DFT results

TaNbW2As8 (space group Cm), -3% biaxial strain in the (100) plane, other dimensions held by PBE => mean density of states in a window of roughly ±0.4 eV centred on E_F 0.310 states/eV per atom
Na2Mn2Ge2O7 (space group P-31m, No. 162) by PBE+U => formation energy -2.07 eV/atom
Cu2InGaO4 (space group P-3m1, No. 164), under biaxial strain of +2% in the (10-10) plane by PET-MAD-S 1.6 (machine-learned potential) => cell volume per atom 12.5 Å3/atom
Nb3CN (space group R3m) by PBEsol => mean density of states in a window of roughly ±0.2 eV centred on E_F 0.542 states/eV per atom, isotropically averaged Drude plasma energy 5.277 eV, Drude ħω_p (ab-plane component) 5.258 eV, intraband plasma frequency ω_p (E ∥ c) 5.317 eV, mean ρ_0 × λ over crystal directions 8.701 10⁻¹⁶ Ω m², basal-plane resistivity scaling figure of merit (ρ_0λ) 8.415 10⁻¹⁶ Ω m²
Ti6Co16Ge7 (space group Fm-3m, No. 225) by PBE => formation energy -0.38 eV/atom
TaNbO5 (space group Pmn21, No. 31), +1.5% equibiaxial strain in (010), other strain components zero by PBEsol => theoretical VBM–CBM gap 1.94 eV
CuIn2GeO6 (space group P-6m2, No. 187) by MACE-MPA-0 (machine-learned potential) => cell volume per atom 12.1 Å3/atom
GaAl3N4 (space group P3m1), -1% biaxial strain in the (0001) plane by PBE+D3(BJ) => theoretical VBM–CBM gap 3.55 eV [experimental value: Al0.75Ga0.25N (alloy, wurtzite, P63mc): band gap 5.25 eV (film, 300 K, deep-UV photoluminescence)]
KLiSe (space group P4/nmm, No. 129), +0.8% [100] uniaxial strain by r²SCAN+D3(BJ) => strain energy 0.231 meV atom⁻¹, uniaxial stress σ (positive in tension) 0.388 GPa
PbZrCSe (space group R3m) by rev-vdW-DF2 => avg. Fermi velocity v_F 2.530 10⁵ m/s
HfMoSe4, sheet, on the lattice of VMoSe4 by r²SCAN => theoretical VBM–CBM gap 0.00 eV
Hf3NbO8 (space group P2/m) by PET-OMat-S (machine-learned potential) => G_H 89.40 GPa, VRH-averaged elastic modulus E 234.4 GPa, Poisson's ratio (Voigt–Reuss–Hill average) 0.311, isotropic aggregate V_P 6.273 km/s, polycrystalline shear wave velocity 3.284 km/s, Debye temperature from elastic wave velocities 469.7 K